At the DFT-HSE06 level, LuZnGa₃ (I4mm, #107) shows a volume of 18.5 Å³ per atom.
According to SOGGA, AgAlS₂ (P3m1, #156) has a volume of 17.6 Å³ per atom. Experiment gives AgAlS2 (P3m1) a volume of 18.14 Å³/atom (diffraction).
At the DFT-r2SCAN level, ScZrZn6 (P-6m2) shows a volume of 16.0 Å³ per atom.
At the DFT-r2SCAN level, Sr2Mg2Ag4AlIn3 (Cm) shows a volume of 24.3 Å³ per atom.
According to DFT-r2SCAN, Ba₂MnZn₂Sb₂O₂ (I4/mmm, #139) has a volume of 21.5 Å³ per atom.
At the r2SCAN+D3(BJ)-ATM level, Ba₂AlTaO₆ (Fm3̄m, #225) (under 2 GPa) shows a volume of 12.5 Å³ per atom.
According to DFT-r2SCAN, Y₂HfO₃ (I4/mmm, #139) has a volume of 13.3 Å³ per atom.
According to DFT-r2SCAN, NiPd5Ag2 (P2/m) has a volume of 15.1 Å³ per atom.
At the DFT-PBEsol level, CrAu₅ (C2/m, #12) (remark: not the ground state) shows a volume of 16.6 Å³ per atom.
According to r2SCAN+SOC, IrRhPt₁₀ (I4/mmm, #139) (under 1.5 GPa) has a volume of 15.0 Å³ per atom.
At the WC level, ZrRh₂Pd (P4/mmm, #123) shows a volume of 15.3 Å³ per atom.
According to DFT-r2SCAN, In₄AlAs₅ (I4̄m2, #119) has a volume of 27.3 Å³ per atom.